We ran GGA-PBE on a nanosheet of ferrous iodide (+2% biaxial strain in its plane) (remark: not the ground state) and found that its magnetization M is 1.3 μ_B/atom. We ran r2SCAN meta-GGA on cubic K₂TlCrF₆ (Fm3̄m) and found that its magnetization M is 0.3 μ_B/atom. When hexagonal RhCu (P6̄m2) is calculated with DFT-LDA, the magnetization M is 0.1 μ_B/atom. When trigonal ruthenium disulphide (P3̄m1) is calculated with PBE+D3(BJ), the magnetization M is 0.1 μ_B/atom. When orthorhombic Mn₃Co₃Al₂N₂ (Pmmm) (on the lattice of Mn3Co3Ga2N2) is calculated with GGA-PBEsol, the magnetization M is 0.2 μ_B/atom. We ran GGA-PBEsol on trigonal Cr₃Ta₃C₄ (P3̄m1) (at 5 GPa) and found that its magnetization M is 0.2 μ_B/atom. When L12 CoNi3 (Pm-3m) is calculated with GGA-PBEsol, the magnetization M is 0.9 μ_B/atom. In the lab, Co0.25Ni0.75 (alloy, fcc, Fm-3m) shows a saturation moment per atom of 0.876 μB (298 K). We ran LDA+U on tetragonal Sr₂MnFeO₆ (P4/mmm) (+2.25% shear strain between [110] and [001]) and found that its magnetization M is 0.7 μ_B/atom. We ran GGA-PBEsol on rhombohedral NaTiNBr (R3m) and found that its magnetization M is 0.2 μ_B/atom. When CsZnCrF6 (Imma) is calculated with r2SCAN meta-GGA, the magnetization M is 0.3 μ_B/atom. When tetragonal NaTmO₂ (I4₁/amd) (-1.5% biaxial strain in the (001) plane) is calculated with GGA-PBE, the magnetization M is 0.5 μ_B/atom. When tetragonal LiCrNbO₄ (P4₃22) is calculated with DFT-LDA, the magnetization M is 0.5 μ_B/atom. When monoclinic lithium chromite (C2/m) is calculated with GGA-PBEsol, the magnetization M is 0.0 μ_B/atom. When tetragonal EuSrVO₄ (I4mm) (+2% uniaxial strain along [100]) is calculated with LAK, the magnetization M is 1.1 μ_B/atom. When hexagonal BaFeO₃ (P6₃/mmc) (+2.25% shear strain between [1-100] and [11-20]) is calculated with GGA-PBEsol, the magnetization M is 0.4 μ_B/atom. In experiments on unstrained BaFeO3 (cubic perovskite, Pm-3m), the saturation moment per atom is 0.7 μB (powder, in a saturating field, magnetisation). We ran optB88-vdW on trigonal Co₂RhPt (P3m1) and found that its magnetization M is 1.0 μ_B/atom.